DFT results

formula & space group & case & experiment & method & result \\
\hline
ordered Ta0.5Nb0.5Mo & Fm-3m, No. 225 & - & - & MACE-MPA-0 (machine-learned potential) & shear modulus (Hill average) 75.19 GPa; Young's modulus (Hill average) 205.9 GPa; elastic constant C11 468.9 GPa; elastic constant C12 159.6 GPa; elastic constant C44 44.27 GPa; Poisson's ratio (Hill average) 0.369 \\
Ta3VC4 & Cmmm & - & - & SevenNet-l3i5 (machine-learned potential) & shear modulus (Hill average) 158.3 GPa; Young's modulus (Hill average) 407.2 GPa; Poisson's ratio (Hill average) 0.286; longitudinal speed of sound in a polycrystal 6.544 km/s; transverse speed of sound in a polycrystal 3.581 km/s; elastic Debye temperature 538.0 K \\
WTaN2 & P3m1, No. 156 & - & - & r²SCAN+rVV10+SOC & volume 12.3 Å³ per atom \\
BaGeF6 (barium fluorogermanate) & R-3m, No. 166 & - & - & B3LYP & theoretical band gap 8.52 eV \\
ThCr2Si2-type LaCo2Si2 & I4/mmm, No. 139 & - & - & LAK & density of states within about 0.2 eV of the Fermi level 0.464 states/eV per atom \\
hexagonal-diamond germanium & P63/mmc, No. 194 & at a pressure of 1.5 GPa & Ge (Fd-3m) at ambient pressure: volume = 22.64 Å³/atom (298 K, diffraction) & PET-OMAD-S (machine-learned potential) & volume 22.3 Å³ per atom \\
KYS2 & R-3m, No. 166 & - & KYS2 (R-3m): optical gap = 4.01 eV (at room temperature, from photoluminescence excitation spectra, on an Eu-doped single crystal) & vdW-DF-C09 & theoretical band gap 2.12 eV \\
A15 Ti3Ir & - & - & volume = 15.71 Å³/atom (diffraction) & LDA & volume 14.8 Å³ per atom \\